DFT results

## GeBi2Te4 (I-4m2)
hybrid DFT (HSE06) results
remark: doubtful: the step to a band edge, which was taken from another method's bands, may not hold here
calculated band gap: 0.37 eV
lab value: GeBi2Te4 (R-3m): band gap = 0.23 eV

## TiSi2O6 (C2), (001) biaxial strain, ε = +0.8%
rigid-ion Morse (force field) results
energy relative to the unstrained cell: 0.390 meV/atom
mean in-plane stress, positive in tension: 0.525 GPa

## ordered HfS0.5Se1.5 (P3m1), under uniaxial strain of +2.4% in the [11-20] direction, other dimensions fixed
PET-OMat-S+D3(BJ) (machine-learned potential) results
energy relative to the unstrained cell: 5.262 meV/atom
uniaxial stress, positive in tension: 2.858 GPa

## CuSbSe2 (R3m)
DFT (PBEsol) results
remark: doubtful: it includes the strain energy of another functional's geometry
formation energy: 0.02 eV per atom
lab value: CuSbSe2 (Pnma): formation enthalpy = -98.49 kJ/mol (powder, 298 K, EMF)

## GeSe, two-dimensional (2D) nanosheet, ε_biax = +1.5% in plane
DFT-LDA results
calculated smallest direct gap: 1.056 eV

## ordered Sc0.75Ga0.25N (R-3m)
DFT (PBEsol) results
volume: 10.7 Å³ per atom

## K2Cr9O19 (C2/m)
PBE+U results
lattice constant a: 12.41 Å
lattice constant b: 3.927 Å
lattice constant c: 15.05 Å
β of the conventional cell: 103.9 °

## In2AlAs2Sb (Imm2), -1.2% uniaxial strain along [001]
DFT (r2SCAN) results
energy relative to the unstrained cell: 0.689 meV/atom
uniaxial stress, positive in tension: -0.624 GPa